When trigonal Ge<sub>2</sub>Si<sub>9</sub>C (P3m1) (+1.6% biaxial (0001) strain at constant perpendicular cell length) is calculated with LAK, the density of states N(E) averaged over approximately E<sub>F</sub> ± 0.4 eV is 0.043 states/eV per atom. When a sheet of ordered In<sub>0.75</sub>Ga<sub>0.25</sub>Te (strained +1.5% along both in-plane axes) is calculated with HSE06, the electron affinity (EA) is 4.07 eV. We ran PBE on a sheet of SnCdSe2 (on the lattice of SnGeSe2) and found that its valence band maximum below the vacuum level is 4.19 eV. We ran PET-OMAD-S+D3(BJ) (machine-learned potential) on trigonal RbAgGeF<sub>6</sub> (P3m1) (ε_[0001] = +0.8%, uniaxial) and found that its volume is 14.4 Å³ per atom. When orthorhombic CsLuTi<sub>2</sub>O<sub>6</sub> (Amm2) (under 6 GPa pressure) is calculated with AM05, the electron effective mass m* is 1.39 m_0. We ran PBE on tetragonal Ba<sub>2</sub>TiRuO<sub>6</sub> (P4/mmm) (biaxially strained by +1.5% in the (100) plane) and found that its unit-cell edge length c is 8.239 Å, its mass per unit volume is 6.470 g/cm³, its average nearest-neighbor distance is 2.176 Å, its shortest bond length from Ti to its first coordination sphere is 1.984 Å, its longest Ti–neighbour distance in the first coordination sphere is 2.040 Å and its lattice strain Δd/d<sub>0</sub> of the (100) planes is -1.272 %. We ran PBE on orthorhombic MnCoSi and found that its volume is 11.9 Å³ per atom. When it is measured, the volume is 12.34 Å³/atom (diffraction). When InGaN2 (P3m1) (at 8 GPa) is calculated with HSEsol, the computed E<sub>gap</sub> is 1.45 eV. Experimentally, In0.5Ga0.5N (alloy, wurtzite, P63mc) has a band gap of 1.75 eV (film, 295 K, optical absorption). When trigonal InGaAlN<sub>3</sub> (P3m1) (ε_[0001] = -2.4%, uniaxial) is calculated with MACE-MPA-0 (machine-learned potential), the volume is 12.4 Å³ per atom. We ran PBE on triclinic GaSiGe<sub>2</sub> (P-1) (remark: doubtful: it includes the strain energy of another functional's geometry) and found that its energy difference ΔE with respect to the P2 ordered configuration is -7.954 meV/atom. When hexagonal SnMoSe<sub>4</sub> (P-6m2) is calculated with r2SCAN+rVV10, the formation energy is -0.35 eV atom⁻¹. We ran GFN1-xTB (tight binding) on 3R-tungsten disulphide and found that its bulk modulus B<sub>0</sub> is 62 GPa. Experiment gives WS2 (P63/mmc) a bulk modulus of 61 GPa. When α-ferrous sulphate (Cmcm) (ε_[100] = +1.2%, uniaxial) is calculated with MACE-MPA-0 (machine-learned potential), the total energy per atom referenced to zero strain is 0.496 meV/atom and the uniaxial tensile stress (negative in compression) is 1.097 GPa. When a sheet of NbSSe (strained +3% along both in-plane axes) is calculated with r2SCAN, the lowest q = 0 optical phonon frequency ν<sub>opt</sub> (minus sign if imaginary) is 143.2 1/cm. We ran PBEsol on rhombohedral ordered AgTa<sub>0.5</sub>Nb<sub>0.5</sub>O<sub>3</sub> (R3) (biaxially strained by +2.4% in the (11-20) plane) and found that its electron effective mass m* is 0.56 m_0. When monoclinic MgHfTa<sub>2</sub>O<sub>8</sub> (C2) (ε_[001] = +1%, uniaxial) is calculated with HSE06@PBE, the computed minimum direct band gap is 5.780 eV. When CsSrBr3 (Cm) is calculated with rSCAN, the electron effective mass m* is 0.36 m_0. We ran rSCAN on a sheet of CoOCl and found that its electron affinity (EA) is 5.65 eV. We ran LDA on Zn2InAl3O8 (R-3m) and found that its volume is 10.0 Å³ per atom. When orthorhombic PdPb<sub>4</sub> (Ccce) (ε_[010] = -0.5%, uniaxial) is calculated with PBE, the computed E<sub>gap</sub> is 0.00 eV. When triclinic ordered MgBr<sub>0.5</sub>Cl<sub>1.5</sub> (P-1) is calculated with MACE-MPA-0+D3(BJ) (machine-learned potential), the energy difference ΔE with respect to the Cm ordered configuration is -1.908 meV/atom. We ran PBEsol on tetragonal ordered Cd<sub>0.5</sub>Hg<sub>0.5</sub>Te (P-4m2) and found that its lowest q = 0 optical phonon frequency ν<sub>opt</sub> (minus sign if imaginary) is 25.72 1/cm. We ran PBEsol on a sheet of SiPH<sub>6</sub>F (remark: doubtful) and found that its hole conductivity effective mass (directional harmonic mean) is 4.866 m_0. When orthorhombic CrNiF<sub>4</sub> (Cmmm) is calculated with PBEsol (remark: not the ground state), the formation energy is -1.90 eV atom⁻¹.